Computed values

[hybrid DFT (HSE06)] Zn2P2S6 [C2/m]: calculated band-gap energy = 3.2 eV [observed: band gap 3.5 eV]